First-principles data

| formula | symmetry | theory | average volume per atom [A^3/atom] | measured |
|---|---|---|---|---|
| Er2Pd3Al9 | Cmcm | r2SCAN | 16.7 | - |
| tetragonal FeAcN2 | #129 | r²SCAN+rVV10 | 14.4 | - |
| tetragonal PbPd2BaAs | #129 | r2SCAN | 23.3 | - |
| hexagonal SnKAs | #186 | HSE06+D3 | 29.6 | volume = 31.13 Å³/atom (diffraction) |
| CrB-type ScSi | #63 | r2SCAN | 18.1 | - |
| Mo16FeNi31 | Fmm2 | r2SCAN | 12.1 | - |
| hexagonal MnPuGe | #194 | r2SCAN | 19.5 | - |
| MgTiF6 | R-3 | r2SCAN | 13.2 | - |
| tetragonal PtLaSr2 | #129 | r2SCAN | 41.5 | - |
| tetragonal HfGeO4 | #141 | HSE06 | 11.6 | HfGeO4 (I41/a): volume = 10.34 Å³/atom (diffraction) |
| monoclinic FeMnSi2 | #4 | r2SCAN | 11.4 | - |
| V3C2 | Cmcm | r²SCAN+rVV10 | 9.6 | - |
| triclinic Al12Fe7 | #2 | r2SCAN | 13.6 | - |
| hexagonal ScBiO2 | #194 | r2SCAN | 15.9 | - |
| rhombohedral Ti5Ga2N3 | #166 | PBEsol | 12.0 | - |
| orthorhombic SnS | #62 | rev-vdW-DF2 | 24.6 | volume = 24.19 Å³/atom (diffraction) |